Simulation summary

[optB88-vdW] tetragonal BrCs2I5Ti [I4mm, no. 107]: volume = 41.2 Å³/atom
[LDA] B20 FeSi (remark: doubtful: the gap is so narrow that the bands may be crossed or inverted): theoretical band gap = 0.12 eV; vs observed: band gap 0.06 eV (electrical transport)